Calculated properties

| formula | space group | system | theory | remark | result | observed |
|---|---|---|---|---|---|---|
| MgZnSSe | P3m1 | Te substituting for Se, 1 in 9 | r2SCAN meta-GGA | doubtful: it includes the strain energy of another functional's geometry | substitution energy 0.8 eV | - |
| ZrTaC2 | P4/mmm | (110) surface, 4.6 Å film | DFT (PBEsol) | doubtful: it includes the strain energy of another functional's geometry | surface energy 2.0 J/m2 | - |
| CuZn | R-3m, no. 166 | neutral zinc-on-copper antisite defect, 32-atom supercell, Cu-rich conditions | DFT (PBEsol) | - | defect formation energy 0.1 eV | - |
| alpha-titanium trichloride | - | 2D slab, 1L | WC | - | theoretical band gap 0.0 eV | - |
| Zr2Sn2S4Te3Se | - | 2D slab | HSE03 | - | theoretical band gap 0.0 eV | - |
| 3R-molybdenum diselenide | R3m, no. 160 | 2D slab, 4 monolayers | PBE+D3(BJ) | - | theoretical smallest direct gap 1.337 eV | bulk MoSe2 (P63/mmc): smallest direct gap 1.57 eV (300 K, A exciton transition energy, exciton binding not added) |
| WSSe | Pm | sheet, 4 layers | HSE06 hybrid DFT | doubtful | electron affinity 3.6 eV | - |
| TiMoWReS8 | Pmm2 | - | optB88-vdW | - | theoretical band gap 0.0 eV | - |
| PbSi4C5 | R3m, no. 160 | neutral lead-on-silicon antisite defect (site 4 of 4), pure-element reservoirs, 30-atom supercell | PBE+D3(BJ) | doubtful: it includes the strain energy of another functional's geometry | defect formation energy 3.5 eV | - |
| monoclinic nickel tungstate(001) surface | - | 7.3 Å slab | DFT (PBEsol) | not the ground state | theoretical band gap 0.3 eV | bulk NiWO4 (wolframite, P2/c): band gap 2.97 eV |
| Na3AlP2 | C2/c, no. 15 | neutral aluminum-site vacancy, pure-element reservoirs, 24-atom supercell | DFT (PBEsol) | - | defect formation energy 4.4 eV | - |
| calcium ruthenium trioxide | I4/mcm, no. 140 | - | HSE06 hybrid DFT | - | net moment 0.4 μB/atom | - |
| chromium(II,III) fluoride | C2/c, no. 15 | - | DFT-LDA | - | largest spin moment on one atom 2.846 μB | ordered moment 2.66 μB (for Cr, 2 K, neutron powder diffraction) |
| Pb6SeTe5(10-10) surface | P-3m1, no. 164 | 3.9 Å slab | HSE06@PBE | - | theoretical band gap 0.9 eV | - |
| Sr3CaZn2W2O12 | P1, no. 1 | - | PET-OMAD-S (machine-learned potential) | - | volume 12 Å³/atom | - |
| TiWRh2 | P4/mmm, no. 123 | - | DFT (PBE) | - | density of states within about 0.2 eV of the Fermi level 0.897 states/eV per atom; mean Fermi velocity 3.834 10⁵ m/s | - |
| beta-Mg2P2O7 | C2/m | neutral Mg vacancy, 33-atom cell | DFT (PBEsol) | - | theoretical widest gap near the Fermi level 5.603 eV; theoretical gap between filled and empty levels 0.000 eV | - |
| ScInAl2O6 | R3, no. 146 | germanium incorporated on the aluminum sublattice (site 1 of 2), 1 out of 8 | DFT (PBEsol) | doubtful: it includes the strain energy of another functional's geometry | substitution energy 5.6 eV | - |
| Mg5ZnO6 | C2/m, no. 12 | phosphorus incorporated on the oxygen sublattice (next to 6 Mg), 1 out of 12 | DFT (PBEsol) | doubtful | net spin moment of the cell 0.484 μB; largest spin moment on one atom 0.236 μB | - |
| Ta2NbGe4Si2 | C222, no. 21 | - | DFT (PBEsol) | - | bulk modulus 173 GPa | - |
| LuNi4As2(001) surface | P4_2/mnm, no. 136 | 9.3 Å slab | DFT (PBE) | doubtful: it includes the strain energy of another functional's geometry | surface energy 1.5 J/m2 | - |
| rock-salt aluminum arsenide(001) surface | Fm-3m, no. 225 | 7.9 Å slab | r2SCAN meta-GGA | - | surface energy 0.6 J/m2 | - |
| Hf2CH | R-3m, no. 166 | phosphorus incorporated on the carbon sublattice, 1 out of 7 | DFT (PBE) | doubtful: it includes the strain energy of another functional's geometry | substitution energy 0.6 eV | - |
| L11 CuNi(11-20) surface | - | 7.4 Å slab | r2SCAN meta-GGA | doubtful: it includes the strain energy of another functional's geometry | surface energy 2.3 J/m2 | - |